crystal; space group; system; experiment; functional; remark; result
EuTiO3; Pm-3m; -; bulk modulus = 180.9 GPa (cubic perovskite, powder, 300 K, high-pressure x-ray diffraction); revPBE; -; incompressibility 166 GPa
tetragonal thallium indium diselenide; -; -; band gap = 1.22 eV (single crystal, 300 K, indirect); r2SCAN0; -; theoretical band gap 2.09 eV
rock-salt lanthanum monoselenide; Fm-3m, no. 225; -; volume = 27.65 Å³/atom (diffraction); HSEsol; -; mean atomic volume 27.3 Å^3/atom
hexagonal PtSn; -; -; formation enthalpy = -117.2 kJ/mol (298 K, direct calorimetry); r2SCAN+rVV10; -; ΔHf -0.62 eV per atom
NASICON-type RbTi2(PO4)3; -; -; -; HSE06; -; "c33 246 GPa; c44 87.5 GPa; c66 55.1 GPa"
Sr3Cu2Sc2O5S2; I4/mmm; -; band gap = 3.1 eV; B3LYP; -; theoretical minimum direct band gap 3.21 eV
orthoferrite SmFeO3; Pnma, no. 62; -; saturation moment per atom = 0.0082 μB (orthoferrite, in a saturating field, weak ferromagnetic moment of canted antiferromagnet); r2SCAN+U; "in its own antiferromagnetic order; 4f moments left out"; magnetization M 0.00 μB per atom
calcium iridate; Cmcm, no. 63; -; -; PBE0; -; theoretical minimum direct band gap 2.29 eV
CsYCdSe3; Cmcm, no. 63; geometry: r2SCAN-rVV10; optical gap = 2.54 eV (for light along the 11.1 Å axis, at an unstated temperature, by optical absorption, on a single crystal); PBE0; -; theoretical band gap 3.80 eV
rhombohedral gallium fluoride; -; -; formation enthalpy = -1163 kJ/mol (298 K); B3LYP; -; ΔHf -2.84 eV per atom
magnesium sulfide; F-43m, no. 216; -; MgS (niningerite, Fm-3m): formation enthalpy = -348 kJ/mol (298.15 K); rVV10; -; ΔHf -1.53 eV per atom
Na3VB6O13; P212121, no. 19; -; volume = 10.77 Å³/atom (273 K, diffraction); r2SCAN0; -; mean atomic volume 10.4 Å^3/atom
B2 YMg; Pm-3m; -; a = 3.79 Å (CsCl type, 298 K); PBE; -; a-axis length 3.803 Å
PbBiO2Cl; Cmcm; -; a = 5.627, b = 12.425, c = 5.575 Å (diffraction, on the paper's own axes); optB88-vdW; -; "a-axis length 5.682 Å; lattice parameter b 12.474 Å; unit-cell edge length c 5.633 Å"
pyrite-type zinc disulfide; -; -; a = 5.954 Å; PBE; -; a-axis length 5.999 Å
B1 silver fluoride; -; -; formation enthalpy = -205 kJ/mol (at 298 K, from a thermochemical table); r2SCAN0; -; ΔHf -1.25 eV per atom
calcite calcium carbonate; -; -; shear modulus = 32 GPa (calcite, isotropic polycrystal average), Young's modulus = 88.3 GPa (polycrystal, pressed powder compact, 8 um particles, extrapolated to zero porosity, beam bending), Poisson's ratio = 0.309 (295 K, Voigt-Reuss-Hill average of measured elastic constants), C11 = 148.06 GPa (calcite, single crystal, 300 K), C12 = 53.9 GPa (calcite), C13 = 50.76 GPa (calcite, single crystal, 298 K); PBEsol; -; "shear modulus (isotropic average) 32.4 GPa; Young's modulus of a randomly oriented polycrystal 85.8 GPa; polycrystalline Poisson's ratio ν 0.323; c11 156 GPa; c12 64.2 GPa; c13 59.0 GPa"
β-GaS; P63/mmc; -; smallest direct gap = 3.05 eV; r2SCANh; -; theoretical minimum direct band gap 2.96 eV
CaTaO2N; Pmc21; -; -; revPBE+D3; -; ΔHf -2.41 eV per atom
tungsten oxytetrafluoride; P-1, no. 2; -; WOF4 (C2/m): formation enthalpy = -1414.5 kJ/mol (298 K); HSE06, corrected for spin-orbit coupling; it relaxed far from the starting structure; ΔHf -2.62 eV per atom
PtPb; P63/mmc, no. 194; -; formation enthalpy = -69 kJ/mol (give or take 0.034, by direct synthesis calorimetry); r2SCAN+rVV10, corrected for spin-orbit coupling; -; ΔHf -0.21 eV per atom
C15 TaCo2; Fd-3m; -; -; HSE06+D3; -; ΔHf -0.01 eV per atom
scheelite-type barium molybdate; I41/a, no. 88; r2SCAN-optimized structure; optical gap = 4.3 eV (scheelite, powder, solid-state synthesis at 900 C, crystallite size 154 nm, UV-Vis absorption); evGW0; -; theoretical minimum direct band gap 6.97 eV
NdScO3; Pnma; -; -; RPBE; -; "c33 260 GPa; c44 78.5 GPa; c66 93.1 GPa"
body-centered cubic niobium; -; -; shear modulus = 37.27 GPa (bcc), Young's modulus = 103 GPa, Poisson's ratio = 0.397 (bcc, 298 K), C11 = 246.2 GPa (298 K, ultrasonic pulse superposition), C12 = 134.5 GPa (bcc, single crystal, 300 K, adiabatic); RPBE; -; "shear modulus (isotropic average) 27.5 GPa; Young's modulus of a randomly oriented polycrystal 78.0 GPa; polycrystalline Poisson's ratio ν 0.421; c11 236 GPa; c12 128 GPa; c13 128 GPa"
NaYTe4O10; P42/nbc, no. 133; r2SCAN-optimized structure; -; LC-ωPBE; -; theoretical minimum direct band gap 9.68 eV
rhombohedral bismuth telluride; R-3m, no. 166; -; formation enthalpy = -78.24 kJ/mol (298 K); RPBE; it relaxed far from the starting structure; ΔHf -0.25 eV per atom
wolframite-type MgWO4; P2/c; on the r2SCAN structure; band gap = 4.95 eV (77 K, excitation threshold of thermally stimulated luminescence); HSE06; -; theoretical band gap 4.86 eV
rock-salt palladium hydride; -; -; volume = 8.52 Å³/atom (diffraction); MS2; -; mean atomic volume 8.5 Å^3/atom
L12 TaRh3; -; -; volume = 14.38 Å³/atom (diffraction); LDA; -; mean atomic volume 13.9 Å^3/atom
KSbSe2; P-1; -; -; rev-vdW-DF2; -; ΔHf -0.70 eV per atom
cubic Laves phase ScCo2; -; -; -; revPBE; -; "spin moment per Sc atom 0.28 μB; spin moment per Co atom 1.22 μB"